Within r²SCAN, ReO3-type AlF₃ (relaxed from Pm-3m) is found to have an atomic volume of 11.8 A^3/atom. Experiment gives AlF3 (R-3c) a volume of 10.92 Å³/atom (diffraction).

Within PBEsol, AuIn2Sb2 in C2/c is found to have a calculated electronic band gap of 0.00 eV.

MoH in P42/mmc was studied in PBE, where its atomic volume equals 9.5 A^3/atom.

Sn₃SiGe₂O₁₂ in #3 was studied in r²SCAN (remark: doubtful: it includes the strain energy of another functional's geometry), where its formation energy equals -1.80 eV atom⁻¹.

Within HSE06, CuH4NiO4 in P-1 is found to have a largest single-site spin moment (m_max) of 1.745 μB.

Within LDA, MgSnZnO₃ in #99 is found to have a formation energy of -1.61 eV atom⁻¹.

Mo₃WTe₈ in #44 was studied in r2SCAN+rVV10, where its atomic volume equals 25.8 A^3/atom.

InAl₃P₂As₂ in #156 was studied in optB88-vdW, where its calculated smallest valence-to-conduction band gap at the same k-point equals 0.865 eV.

Within PET-OMat-S (machine-learned potential), NiInSn in #216 is found to have a vL (polycrystal) of 3.935 km/s, a polycrystalline transverse sound velocity of 2.076 km/s and a θD from the mean sound velocity of 253.9 K.

HfN in #194 was studied in SevenNet-0 (machine-learned potential), where its isotropic shear modulus μ (Hill approximation) equals 108.5 GPa, its aggregate Young's modulus Y (VRH) equals 287.4 GPa, its relative energy (rocksalt phase = 0) equals 18.89 meV atom⁻¹, its ν (Hill average) equals 0.325, its vL (polycrystal) equals 5.528 km/s and its polycrystalline transverse sound velocity equals 2.818 km/s. In the lab, HfN (Fm-3m) shows a shear modulus of 141 GPa (isotropic average). In the lab, HfN (cubic, Fm-3m) shows a Poisson's ratio of 0.25. In the lab, HfN (rock salt, Fm-3m) shows a Young's modulus of 411 GPa.

Within PBE+D3(BJ), Al8P7As in Cm (remark: doubtful) is found to have a CBM effective mass of 0.22 mₑ.

Within PBE, RuCoSn₂ in #4 (-0.5% (010) biaxial strain) is found to have a largest single-site spin moment (m_max) of 0.944 μB, a strain-induced change in total energy of 0.645 meV atom⁻¹ and an average in-plane normal stress (+ tensile, − compressive) of -1.133 GPa.

Within PBEsol, ZrMoN2 in P-3m1 is found to have an atomic volume of 10.9 A^3/atom.

Ba₂TiSnO₆ in #99 (-2% (001) biaxial strain) was studied in rigid-ion Morse (force field) (remark: doubtful), where its atomic volume equals 13.1 A^3/atom.

Ga₂Al₃ in #12 was studied in PBE, where its atomic volume equals 17.2 A^3/atom.

TiVC₂ in #123 was studied in PET-OMAD-S (machine-learned potential), where its lowest ω_opt(Γ) (< 0 if imaginary) equals 278.8 cm⁻¹.

Mg₂HgSeTe₂ in #156 was studied in PBEsol, where its θD from the mean sound velocity equals 168.4 K.

Within r²SCAN, Cd₃Zn₅S₈ in #156 (+3% uniaxial deformation along [11̄00]) is found to have a strain-induced change in total energy of 4.082 meV atom⁻¹ and an applied uniaxial stress (σ > 0 for tension) of 2.104 GPa.

Within PBEsol, As in Pm-3m is found to have an incompressibility of 91 GPa. In experiments on As (R-3m), the bulk modulus is 41.2 GPa (single crystal, single-crystal X-ray diffraction in helium at room temperature).

TiRuO₃ in #148 was studied in SevenNet-l3i5 (machine-learned potential) (remark: doubtful: it relaxed to a cell whose proportions differ from the given one's by over 8%), where its energy relative to the R3c phase equals 5.34 meV atom⁻¹.

Within HSE06, GeSiN₂O in #8 (-1.5% (100) biaxial strain) is found to have a calculated electronic band gap of 5.47 eV.

Sn5Ge3O8 in Cm (at 0.5 GPa) was studied in LDA, where its reciprocal of the direction-averaged inverse hole effective mass equals 1.603 mₑ.

Within PET-MAD-S 1.6 (machine-learned potential), cubic K₃Bi in #225 is found to have an atomic volume of 39.5 A^3/atom. As measured, K3Bi (P63/mmc) has a volume of 45.17 Å³/atom (diffraction).

Within rigid-ion Morse (force field), ZrTi₃O₈ in #8 is found to have an atomic volume of 12.2 A^3/atom.

Within MACE-MPA-0 (machine-learned potential), BaGa5 in P6/mmm is found to have an isotropic shear modulus μ (Hill approximation) of 5.72 GPa, an aggregate Young's modulus Y (VRH) of 16.39 GPa, a C11 of 69.09 GPa, a C12 of 46.68 GPa, a C13 of 20.15 GPa and a C33 of 58.76 GPa.

Sc₄BN₅ in #12 was studied in PET-MAD-S 1.6 (machine-learned potential), where its lowest ω_opt(Γ) (< 0 if imaginary) equals -611.1 cm⁻¹.

InGaO₃ in #148 (-1.2% (0001) biaxial strain) was studied in HSE06@PBE, where its calculated electronic band gap equals 3.41 eV. Experimentally, unstrained InGaO3 (β-Ga2O3 type, C2/m) has a band gap of 3.3 eV (approximate).

Within mBJ, KGeI₃ in #160 (lattice fixed to that of TlGeI₃) is found to have a reciprocal of the direction-averaged inverse hole effective mass of 0.201 mₑ.

Within PBE, AuZnGaAs₂ in #10 is found to have an average nearest-neighbor distance at the 8-coordinate Au site of 2.765 angstrom.

TiSiO₄ in #164 was studied in MACE-MPA-0 (machine-learned potential) (remark: without LO-TO splitting), where its highest phonon wavenumber at q = 0 (without LO–TO splitting) equals 1086 cm⁻¹.

Within PBEsol, PtPdSi₂ in #26 (+1% (001) biaxial strain) is found to have a maximum first-shell bond length around platinum of 2.927 angstrom and a lattice strain Δd/d0 of the (001) planes of -0.869 %.

RhCo in #187 was studied in LDA, where its atomic volume equals 11.9 A^3/atom.